Calculated properties

MgIn2SiN4 (I-42m, #121), (001) biaxial strain, ε = +0.8%
functional: r²SCAN
hole eff. mass (directional harmonic avg.): 0.987 m_0
strain energy Es: 0.783 meV per atom
average of the two in-plane principal stresses (tension taken as positive): 1.311 GPa

ordered LuW0.5Mo0.5 (P4mm, #99), (100) biaxial strain, ε = -2%
functional: r²SCAN
DOS near EF (about ±0.2 eV): 0.718 states/eV per atom
Fermi velocity averaged over the Fermi surface: 3.707 10⁵ m/s
strain energy Es: 12.26 meV per atom
average of the two in-plane principal stresses (tension taken as positive): -4.401 GPa

PrGaO3 (Pm-3m)
functional: PBEsol
volume per atom: 11 Å^3/atom

Ti3Pd2NiGa2Al (Amm2, #38)
functional: SevenNet-0 (machine-learned potential)
remark: doubtful: it relaxed to a cell whose proportions differ from the given one's by over 8%
enthalpy of formation: -0.7 eV atom⁻¹

Nb2MoSiGe5 (C2, #5)
functional: PET-MAD-S 1.6 (machine-learned potential)
G_VRH: 119.5 GPa
Hill-averaged Young's modulus: 282.7 GPa
Hill-averaged Poisson ratio: 0.183
polycrystalline P-wave velocity: 6.193 km/s
polycrystalline transverse sound velocity: 3.858 km/s
Debye temperature (elastic): 508.0 K

WFeIr6 (P4/mmm, #123)
functional: vdW-DF-cx
remark: doubtful: it includes the strain energy of another functional's geometry
enthalpy of formation: -0.2 eV atom⁻¹

Sc3Ti3P2As3Sb (Cm, #8)
functional: HSE12s
DOS near EF (about ±0.4 eV): 0.342 states/eV per atom

ZnCu2Al3 (P4/mmm)
functional: r²SCAN
DOS near EF (about ±0.2 eV): 0.270 states/eV per atom

ε-MoO3, +4.5% shear, axes [100] and [010]
functional: B1WC
calculated VBM–CBM gap: 3.2 eV
measured: unstrained MoO3 (Pnma): optical gap 3.05 eV (direct edge, optical spectra)

Ag3TaSSe3 (R3m, #160), (11-20) biaxial strain, ε = +2%
functional: HSE06
calculated VBM–CBM gap: 2.4 eV

CdCrRh2 (P4/mmm)
functional: HSE06
Fermi velocity averaged over the Fermi surface: 5.559 10⁵ m/s
Hill-averaged Poisson ratio: 0.297
polycrystalline P-wave velocity: 5.483 km/s
polycrystalline transverse sound velocity: 2.947 km/s
Debye temperature (elastic): 404.2 K

ordered GeS0.5Te0.5 (R3m, #160)
functional: optB86b-vdW
volume per atom: 24 Å^3/atom

SbNS2Cl6 (Immm, #71), external pressure of 4 GPa
functional: HSE06+D3
volume per atom: 22 Å^3/atom
measured: SbNS2Cl6 (Immm) at ambient pressure: volume 26.22 Å³/atom (diffraction)

SrNa2SiTe4 (I222)
functional: SOGGA
CBM effective mass: 0.35 m_0

CrTe5 (Cmcm)
functional: r2SCAN+rVV10
volume per atom: 32 Å^3/atom

C8H6S2 (P21/c, #14), +0.75% axial strain in the [001] direction
functional: PBEsol+D3(BJ)
hole eff. mass (directional harmonic avg.): 4.940 m_0